GW (G0W0@PBE) gives zinc-blende ZnS (space group F-43m) (uniaxial [111] strain of +1.5%) a calculated minimum vertical band gap of 3.299 eV. When unstrained ZnS (sphalerite, F-43m) is measured, the band gap is 3.6 eV.

HSE06@PBE predicts that Ga1 H1 Si1 Sr1 (space group P3m1) has a calculated minimum vertical band gap of 1.741 eV.

PBE gives B2 N1 P1 (space group P3m1) (under biaxial strain of -1.5% in the (0001) plane) (remark: doubtful: the gap is so narrow that the bands may be crossed or inverted) a calculated minimum vertical band gap of 0.903 eV.

PBEsol predicts that Br4 K2 Pd1 (space group P4/mmm) (uniaxial [001] strain of +3%) has a calculated minimum vertical band gap of 1.230 eV. Experiment gives unstrained Br4 K2 Pd1 (P4/mmm) an optical gap of 1.82 eV (single crystal, 8 K, optical absorption).

PBEsol predicts that delafossite CuAlO2 (space group R-3m) has a calculated minimum vertical band gap of 2.559 eV.

MS2 gives zinc-blende BeS (space group F-43m) (+3% [111] uniaxial strain, lateral dimensions fixed) a calculated minimum vertical band gap of 5.905 eV.

GW (G0W0@PBE) predicts that rock-salt NaF (space group Fm-3m) (at 4.5 GPa) has a calculated minimum vertical band gap of 11.22 eV. Experimentally, NaF (Fm-3m) at ambient pressure has an optical gap of 10.6 eV (lowest absorption peak).

PBEsol predicts that BeO (space group P42/mnm) has a calculated minimum vertical band gap of 7.215 eV. Experiment gives BeO (wurtzite, P63mc) a band gap of 10.6 eV.